{"compound": "orthorhombic Eu(TeO₃)Cl", "space_group": "#62", "method": "r²SCAN", "atomic volume [Å³ per atom]": 20.4}
{"compound": "tetragonal iridium zinc gallium germanide Ir₄Zn₂GaGe", "space_group": "#123", "method": "r²SCAN", "atomic volume [Å³ per atom]": 13.6}
{"compound": "hexagonal scandium iron germanide ScFe₆Ge₆", "space_group": "#191", "method": "r²SCAN", "atomic volume [Å³ per atom]": 13.8, "experiment": "volume = 13.66 Å³/atom (diffraction)"}
{"compound": "tetragonal potassium cobalt ruthenium phosphide KCoRuP₂", "space_group": "#119", "method": "r²SCAN", "atomic volume [Å³ per atom]": 19.0}